formula	space group	system	functional	remark	result	measured
Ca2Al2O5	Ima2	Pt substituting for Ca, 1 in 8	HSE06	-	lattice parameter a 14.37 angstrom; b 5.378 angstrom; lattice constant c 5.278 angstrom; average distance from the dopant site to its 7 nearest neighbors 2.395 angstrom; change in cell volume per atom 0.375 %	-
CdZn3S2Te2	R3m	In substituting for Zn (next to 1 S and 3 Te), 1 in 12	r²SCAN	-	lattice parameter a 4.176 angstrom; lattice constant c 41.43 angstrom; average distance from the dopant site to its 4 nearest neighbors 2.710 angstrom; change in cell volume per atom 2.959 %	-
ordered ZnSiAs1.5Sb0.5	C2, monoclinic	Bi substituting for Sb, 1/4 substitution	r²SCAN	-	lattice parameter a 12.51 angstrom; b 5.725 angstrom; lattice constant c 5.760 angstrom; average distance from the dopant site to its 4 nearest neighbors 2.640 angstrom; change in cell volume per atom 0.619 %	-
HfZr2TiS8	P-3m1	As substituting for S (site 1 of 4), 1 in 24	r2SCAN+D3(BJ)	-	lattice parameter a 3.605 angstrom; lattice constant c 23.02 angstrom; average distance from the dopant site to its 3 nearest neighbors 2.645 angstrom; change in cell volume per atom -0.712 %	-
BiTeO4	P1	-	r²SCAN	-	lattice parameter a 5.607 angstrom; b 7.007 angstrom; lattice constant c 9.989 angstrom	-
HfTi2RuO8	Pmmm, orthorhombic	-	r²SCAN	not the ground state	lattice parameter a 3.069 angstrom; b 6.561 angstrom; lattice constant c 6.592 angstrom	-
SnSSe	-	2D sheet	HSE06	-	lattice parameter a 6.478 angstrom; b 7.485 angstrom; distance between the outermost atomic planes 3.164 angstrom	-
wurtzite boron phosphide	-	-	r²SCAN	-	lattice parameter a 3.188 angstrom; lattice constant c 5.290 angstrom; theoretical density 2.981 g/cm^3; average distance from each atom to its closest neighbor 1.957 angstrom; shortest nearest-neighbor distance 1.957 angstrom	BP (sphalerite, F-43m): density 2.9 g/cm³ (low-temperature form)
Hf2Ni2GaBi	Fdd2	Se substituting for Bi, 1 in 4	PBEsol	-	lattice parameter a 8.420 angstrom; b 8.430 angstrom; lattice constant c 11.90 angstrom; average distance from the dopant site to its 4 nearest neighbors 2.525 angstrom; change in cell volume per atom -2.135 %	-
YZnGa5	P4/mmm, tetragonal	-	r²SCAN	-	lattice parameter a 4.446 angstrom; lattice constant c 6.681 angstrom	-
FeZrBr6	C2/m, monoclinic	In substituting for Fe, 1/4 substitution	rVV10	-	lattice parameter a 6.604 angstrom; b 11.46 angstrom; lattice constant c 6.355 angstrom; average distance from the dopant site to its 6 nearest neighbors 2.738 angstrom; change in cell volume per atom 2.164 %	-
SnSiGe2	P-4m2	Al substituting for Si (site 1 of 2), 1 in 8	r²SCAN	-	lattice parameter a 4.128 angstrom; lattice constant c 23.47 angstrom; average distance from the dopant site to its 4 nearest neighbors 2.488 angstrom; change in cell volume per atom 0.699 %	-
kesterite-type Cu2ZnGeTe4	-	Pt substituting for Cu (site 2 of 2), 1/8 substitution	r²SCAN	-	lattice parameter a 6.021 angstrom; lattice constant c 12.04 angstrom; average distance from the dopant site to its 4 nearest neighbors 2.598 angstrom; change in cell volume per atom 0.354 %	-
magnesium metasilicate post-perovskite	Cmcm, orthorhombic	Cd substituting for Mg, 1/6 substitution	HSE06	-	lattice parameter a 2.701 angstrom; b 9.247 angstrom; lattice constant c 6.689 angstrom; average distance from the dopant site to its 8 nearest neighbors 2.284 angstrom; change in cell volume per atom 3.395 %	-
Ti4AgC3	P63/mmc, hexagonal	B substituting for C (site 2 of 2), doped with 5.56% boron	r²SCAN	-	lattice parameter a 3.076 angstrom; lattice constant c 23.94 angstrom; average distance from the dopant site to its 6 nearest neighbors 2.196 angstrom; change in cell volume per atom 0.509 %	-
Cu3BiS4	I-42m, tetragonal	Co substituting for Cu (site 1 of 2), doped with 8.33% cobalt	r²SCAN	-	lattice parameter a 5.511 angstrom; lattice constant c 10.57 angstrom; average distance from the dopant site to its 4 nearest neighbors 2.104 angstrom; change in cell volume per atom -0.688 %	-
UAu2Sn	R-3m, rhombohedral	Cu substituting for Au, 1/16 substitution	PBEsol	-	lattice parameter a 4.896 angstrom; lattice constant c 11.95 angstrom; average distance from the dopant site to its 8 nearest neighbors 2.943 angstrom; change in cell volume per atom -0.831 %	-
Ta5NbRh2	P-4m2	-	r²SCAN	-	lattice parameter a 5.149 angstrom; lattice constant c 5.121 angstrom	-
HfNbCr4	F-43m, cubic	vanadium substituting for Cr, 1/16 substitution	r²SCAN	-	lattice parameter a 6.996 angstrom; average distance from the dopant site to its 6 nearest neighbors 2.497 angstrom; change in cell volume per atom 0.592 %	-
Ti3AlC	R-3m, rhombohedral	Re substituting for Al, 1/7 substitution	r²SCAN	-	lattice parameter a 5.889 angstrom; lattice constant c 7.217 angstrom; average distance from the dopant site to its 12 nearest neighbors 2.886 angstrom; change in cell volume per atom -0.130 %	-
strontium sulfide	-	(001)-oriented film, thickness ≈ 15 Å	PBEsol	-	lattice parameter a 4.225 angstrom; average distance from each atom to its closest neighbor 2.962 angstrom; distance between the outermost atomic planes 11.96 angstrom	-
Cu2Cr3SbS8	R-3m, rhombohedral	-	PBEsol	-	lattice parameter a 6.903 angstrom; lattice constant c 17.58 angstrom	-
Al2Ge2O7	C2/c, monoclinic	-	r²SCAN	-	lattice parameter a 7.162 angstrom; b 7.741 angstrom; lattice constant c 9.724 angstrom; theoretical density 4.092 g/cm^3; average distance from each atom to its closest neighbor 1.741 angstrom; β (conventional cell) 110.4 degrees	a = 7.132, b = 7.741, c = 9.702 Å (diffraction structure refinement, on the paper's own axes)
Ca4GeSe5	I4, tetragonal	-	r²SCAN	-	lattice parameter a 9.331 angstrom; lattice constant c 5.915 angstrom	-